Computed values

HgGeF6 [R-3] by HSE06 (remark: without LO-TO splitting) → top optical phonon 644 cm⁻¹
Be3HgTe4 [P-43m], -3% biaxial strain in the (110) plane by r2SCAN (remark: without LO-TO splitting) → top optical phonon 500 cm⁻¹
magnesium metasilicate [R32] by PET-OMAD-S (machine-learned potential) (remark: without LO-TO splitting) → top optical phonon 815 cm⁻¹ [experimental value: MgSiO3 (R-3): highest zone-centre phonon 802 cm⁻¹ (powder, 293 K, Raman spectroscopy)]
NaAlSiSe4 [I-4], on the lattice of AgAlSiSe4 by HSE12 (remark: without LO-TO splitting) → top optical phonon 448 cm⁻¹
Cl3F [Cmc21], at 8 GPa by rVV10 (remark: without LO-TO splitting) → top optical phonon 425 cm⁻¹
TaTi3Ge2 [I4mm] by HSE06 (remark: without LO-TO splitting) → top optical phonon 392 cm⁻¹
AgCuF6 [R-3] by HSE06 (remark: without LO-TO splitting) → top optical phonon 553 cm⁻¹
AgIn2 [Fm-3m] by BEEF-vdW (remark: without LO-TO splitting) → top optical phonon 110 cm⁻¹
SnCdS2 [P-3m1] by r2SCAN (remark: without LO-TO splitting) → top optical phonon 244 cm⁻¹
ordered Cd0.25Zn0.75Te [P-43m], on the lattice of PbZn3Te4 by PBEsol (remark: without LO-TO splitting) → top optical phonon 155 cm⁻¹
zinc orthosilicate-III, +1.5% shear strain between [001] and [010] by rigid-ion Morse (force field) (remark: without LO-TO splitting) → top optical phonon 919 cm⁻¹
Ca4TeSeF4 [Cmmm], +3% biaxial strain in the (001) plane, other dimensions held by HSE06 (remark: without LO-TO splitting) → top optical phonon 354 cm⁻¹
ZrZnSn2 [P4/mmm] by PET-OMat-S (machine-learned potential) (remark: without LO-TO splitting) → top optical phonon 176 cm⁻¹
AgBr [P42/mnm] by BLYP (remark: without LO-TO splitting) → top optical phonon 126 cm⁻¹ [experimental value: AgBr (Fm-3m): highest zone-centre phonon 85 cm⁻¹ (25 K, far-infrared reflection)]
CH3Cl [Cmc21] by r²SCAN+D3(BJ) (remark: without LO-TO splitting) → top optical phonon 3187 cm⁻¹
Sr2CaInO [P4/mmm] by PBEsol (remark: without LO-TO splitting) → top optical phonon 315 cm⁻¹
tritin tetraoxide [P21/c], +3.6% biaxial strain in the (100) plane by r²SCAN+rVV10 (remark: without LO-TO splitting) → top optical phonon 668 cm⁻¹ [experimental value: Sn3O4 (monoclinic, P21/c): highest zone-centre phonon 700 cm⁻¹ (film, 295 K, Raman)]
VNi5 [P-62m] by PET-OMat-S (machine-learned potential) (remark: without LO-TO splitting) → top optical phonon 297 cm⁻¹
CuAu-ordered Ga0.5Al0.5N [P-4m2], at 3 GPa by r2SCAN (remark: without LO-TO splitting) → top optical phonon 721 cm⁻¹
2H-niobium(IV) selenide, +4.5% biaxial strain in the (0001) plane, other dimensions held by r²SCAN+D3(BJ) (remark: without LO-TO splitting) → top optical phonon 263 cm⁻¹
wurtzite gallium mononitride [P63mc], +2% biaxial strain in the (10-10) plane, other dimensions held by PBEsol (remark: without LO-TO splitting) → top optical phonon 641 cm⁻¹ [experimental value: unstrained GaN (P63mc): highest zone-centre phonon 692 cm⁻¹ (300 K, inelastic x-ray scattering)]
Sc2Al2BiSb [I4mm] by PBEsol (remark: without LO-TO splitting) → top optical phonon 310 cm⁻¹
In4GaP4Bi [Imm2] by PET-OMat-S (machine-learned potential) (remark: without LO-TO splitting) → top optical phonon 313 cm⁻¹
SrMnIrP2 [I-4m2] by r2SCAN (remark: without LO-TO splitting) → top optical phonon 403 cm⁻¹
CaZn2AlSi [I-4m2] by HSE06 (remark: without LO-TO splitting) → top optical phonon 266 cm⁻¹
CdSiBi2 [I-42d] by PBEsol (remark: without LO-TO splitting) → top optical phonon 295 cm⁻¹
CsAgHfF6 [P312] by HSE06 (remark: without LO-TO splitting) → top optical phonon 576 cm⁻¹
Pd4Al3 [Immm] by PET-OMat-S (machine-learned potential) (remark: without LO-TO splitting) → top optical phonon 324 cm⁻¹
Ta5W [P-3m1] by HSE06 (remark: without LO-TO splitting) → top optical phonon 177 cm⁻¹
ordered Sr0.5Ca0.5O2 [C2], +3% biaxial strain in the (001) plane by r2SCAN (remark: without LO-TO splitting) → top optical phonon 864 cm⁻¹
KIF2 [P63/mmc], -3% biaxial strain in the (10-10) plane by HSE06 (remark: without LO-TO splitting) → top optical phonon 486 cm⁻¹
Nb3Rh [Pm-3n], +2% biaxial strain in the (111) plane by PBEsol (remark: without LO-TO splitting) → top optical phonon 278 cm⁻¹